First-principles data

CHGNet 0.3.0 (machine-learned potential) predicts that MnNBr (Cmmm, no. 65) (at a pressure of 6 GPa) has an atomic volume of 14.8 Å^3/atom.
PBE+U predicts that ScNi$_2$F$_8$ (I-42m, no. 121) has an atomic volume of 11.3 Å^3/atom.
r²SCAN predicts that ordered CdS$_{0.5}$Te$_{0.5}$ (P3m1, no. 156) has an atomic volume of 30.2 Å^3/atom.
As measured, TiO2 (P42/mnm) has a volume of 10.40 Å³/atom (diffraction). r2SCAN+SOC gives TiO$_2$ (P4$_2$/nmc, no. 137) an atomic volume of 9.8 Å^3/atom.
In the lab, ZnS (F-43m) shows a volume of 19.84 Å³/atom (diffraction). PET-OMat-S (machine-learned potential) predicts that zincblende ZnS has an atomic volume of 20.2 Å^3/atom.
PET-OMat-S (machine-learned potential) gives β1-Ni$_3$Si (+2% equibiaxial strain in (001)) an atomic volume of 10.9 Å^3/atom.
PBE+U gives SrCrI$_6$O$_{18}$ (R3, no. 146) an atomic volume of 15.8 Å^3/atom.
PET-MAD-S 1.6 (machine-learned potential) gives ordered W$_{0.25}$Mo$_{0.75}$ (P2/m, no. 10) (-1.5% equibiaxial strain in (001)) an atomic volume of 15.6 Å^3/atom.
MACE-MPA-0 (machine-learned potential) gives CsAsO$_2$ (P6$_3$/mmc, no. 194) an atomic volume of 17.3 Å^3/atom.
GGA-PBEsol predicts that ordered Zr$_{0.25}$Ti$_{0.75}$O$_2$ (I-42m, no. 121) has an atomic volume of 10.1 Å^3/atom.
GGA-PBEsol gives CrCoSb4 (P2/m) an atomic volume of 20.4 Å^3/atom.
PET-OMat-S (machine-learned potential) predicts that HfWAlC (P-6m2, no. 187) has an atomic volume of 14.8 Å^3/atom.
rigid-ion Morse (force field) gives Ba2ZrTiO6 (P4/mmm) (at 12 GPa) an atomic volume of 13.0 Å^3/atom.
GFN1-xTB (tight binding) predicts that HfSi$_4$C$_5$ (P3m1, no. 156) has an atomic volume of 12.3 Å^3/atom.
GGA-PBEsol gives PbCaSb$_4$O$_{12}$ (P-31m, no. 162) (ε_[1-100] = +1%, uniaxial) an atomic volume of 14.0 Å^3/atom.
PBE+D3(BJ) gives HfTe$_2$ (P-3m1, no. 164) (ε_[1-100] = -1.5%, uniaxial) an atomic volume of 28.3 Å^3/atom.
As measured, Nb (Im-3m) has a volume of 17.98 Å³/atom (diffraction). revPBE gives Nb an atomic volume of 18.3 Å^3/atom.
MACE-MPA-0+D3(BJ) (machine-learned potential) predicts that WMoSe4 (Pmma) (+3% biaxial strain in the (100) plane) has an atomic volume of 21.5 Å^3/atom.
GGA-PBEsol predicts that Co$_2$PdNiGe$_4$ (Pm, no. 6) (ε_[010] = +2%, uniaxial) has an atomic volume of 13.7 Å^3/atom.
In experiments on unstrained Ru2CeSi2 (I4/mmm), the volume is 17.15 Å³/atom (diffraction). GGA-PBEsol gives Ru2CeSi2 (I4/mmm, No. 139) (-2% biaxial strain in the (100) plane) an atomic volume of 16.2 Å^3/atom.
MACE-MPA-0 (machine-learned potential) predicts that ordered HgSe$_{0.8}$Te$_{0.2}$ (I-4m2, no. 119) has an atomic volume of 32.3 Å^3/atom.
GGA-PBEsol gives HfZr$_2$NbN$_4$ (R3m, no. 160) (ε_[0001] = +0.75%, uniaxial) an atomic volume of 11.4 Å^3/atom.
Measurements on Te2V2O9 (Fdd2) find a volume of 13.21 Å³/atom (diffraction). GGA-PBEsol predicts that Te2V2O9 (Fdd2) has an atomic volume of 12.8 Å^3/atom.
LDA gives AgTl (P4/mmm, no. 123) an atomic volume of 20.7 Å^3/atom.